[HSE] Ge2SiN4 (Fd-3m), +2% (111) biaxial strain: calculated Eg = 2.73 eV
[r²SCAN+rVV10] Ni2As (P4/nmm), keeping the Cu2As lattice: DOS near EF (about ±0.2 eV) = 0.951 states/eV per atom
[SevenNet-l3i5 (machine-learned potential)] Zn4MgSe2Te3 (I-4m2), [001] axis strained uniaxially by -1.2%: volume = 27.9 Å³/atom
[r²SCAN-L] antiperovskite ZnNi3C, (001) in-plane biaxial strain of +1.6%, no out-of-plane cell relaxation: DOS near EF (about ±0.2 eV) = 0.972 states/eV per atom, E_strain = 7.748 meV per atom, average in-plane stress (tensile positive) = 7.019 GPa
[r²SCAN] VAuO3 (Cm) (remark: without LO-TO splitting): highest-frequency Γ mode without LO–TO splitting = 956 1/cm
[GGA-PBEsol] Fe (Fm-3m), at 2.5 GPa (remark: doubtful): elastic stiffness constant C44 = 284.4 GPa, νH = 0.249, polycrystalline P-wave velocity = 7.952 km s⁻¹, polycrystalline shear wave velocity = 4.599 km s⁻¹, Debye temperature from elastic constants = 710.5 K [expt.: Fe (Im-3m) at ambient pressure: longitudinal speed of sound = 5.85 km/s (plate (bulk) velocity), transverse speed of sound = 3230 m/s (from measured elastic properties); Fe (phase not stated) at ambient pressure: Debye temperature = 453 K (32 to 95 K, calorimetric, fit over the temperature range); Fe (α) at ambient pressure: Poisson's ratio = 0.29 (298 K, isotropic solid)]
[vdW-DF3-opt2] Ge4RuP4 (P1), (001) in-plane biaxial strain of +3%, no out-of-plane cell relaxation: calculated minimum direct energy gap = 0.831 eV
[r²SCAN] In2TiLa5N2 (I4/mmm): volume = 24.9 Å³/atom
[GGA-PBEsol] hexagonal HfB2, [11-20] axis strained uniaxially by -1.5%: volume = 9.6 Å³/atom [expt.: unstrained HfB2 (P6/mmm): volume = 9.90 Å³/atom (diffraction)]
[GGA-PBEsol] Hg2MgTeSSe (P21): ρ = 6.457 g cm⁻³, average distance from each atom to its closest neighbor = 2.561 Å, lattice parameter along the a axis = 7.443 Å, b lattice parameter = 7.077 Å, lattice parameter c = 7.464 Å, cell angle beta (conventional cell) = 119.7 degrees
[SOGGA11-X] Na4SeS3 (P3m1): enthalpy of mixing ΔH_mix from the P63/mmc end members NaSe and NaS = 7.768 meV per atom
[r²SCAN] MoP (Cmcm): ρ = 7.529 g cm⁻³, average distance from each atom to its closest neighbor = 2.393 Å, lattice parameter along the a axis = 3.148 Å, b lattice parameter = 8.493 Å, lattice parameter c = 4.189 Å, P-site bond length averaged over the 2 nearest neighbours = 2.412 Å [expt.: MoP (hexagonal, P-6m2): density = 7.34 g/cm³ (298 K)]
[HISS] Ti2Zr2GeSi (P4mm), -1% (001) biaxial strain (remark: without LO-TO splitting): highest-frequency Γ mode without LO–TO splitting = 368 1/cm
[r²SCAN+rVV10] SnKClI2 (P21/m): calculated minimum direct energy gap = 2.619 eV
[GGA-PBEsol] Ni3Nb (Pm-3m): DOS near EF (about ±0.2 eV) = 1.901 states/eV per atom, avg. Fermi velocity vF = 1.566 10⁵ m/s, spin polarization near EF = 17.72 %, highest spin magnetic moment among all atomic sites = 0.161 Bohr magnetons
[HSE] Al4Pd3Fe (P4/mmm): formation energy per atom = -0.75 eV/atom
[r²SCAN] AgY2NaSe4 (P2/m), P = 2 GPa: min. optical phonon freq. at Γ (imag. as negative) = 34.03 1/cm, average ε∞ = 6.644, static refractive index n(0) averaged over directions = 2.578
[GGA-PBEsol] Sc4Ba3O9 (R-3): min. optical phonon freq. at Γ (imag. as negative) = 52.58 1/cm, average ε∞ = 4.757, static refractive index n(0) averaged over directions = 2.181, double refraction (ne − no) = 0.062
[SevenNet-0 (machine-learned potential)] CuNiTiSi2 (I-4m2) (remark: without LO-TO splitting): highest-frequency Γ mode without LO–TO splitting = 549 1/cm
[r²SCAN] AlZr2C (P63/mmc), keeping the Nb2AlC lattice (remark: without LO-TO splitting): highest-frequency Γ mode without LO–TO splitting = 663 1/cm
[HSE] Hf3Sb (Pm-3m) (remark: doubtful: it includes the strain energy of another functional's geometry): formation energy per atom = -0.29 eV/atom
[r²SCAN] PbTlI3 (R-3): Debye temperature from elastic constants = 67.37 K
[HSE] FeB-type TiSi: DOS near EF (about ±0.2 eV) = 0.198 states/eV per atom
[r²SCAN] Ca2SiTe4 (I-42m): directional harmonic mean hole mass ⟨1/mh*⟩⁻¹ = 1.383 m_e